First-principles data

[DFT (PBEsol)] NiSi2 (space group Fm-3m): mean atomic volume = 13.1 Å^3/atom [measured: volume = 13.17 Å³/atom (diffraction)]
[r2SCAN meta-GGA] Mg2AlGeP (space group P21/m): mean atomic volume = 19.9 Å^3/atom
[sX-LDA] FeMnSe2 (space group P-4m2): calculated bandgap = 0.00 eV
[DFT (PBEsol)] PtBaAs2O8 (space group C2/m): E_f = -1.47 eV per atom
[PET-OMat-S (machine-learned potential)] Ag5Ge (space group C2/m): bulk modulus B = 82 GPa
[r2SCAN-L] TaIrRhIn (space group I-4m2): average DOS within approximately ±0.2 eV of the Fermi level = 0.435 states/eV per atom, Fermi-surface average of v_F = 2.673 10⁵ m/s
[PBE0] AgScGeO4 (space group I-4): calculated bandgap = 4.41 eV
[HSE06 hybrid DFT] NiSn2Pb2 (space group Immm): mean atomic volume = 25.5 Å^3/atom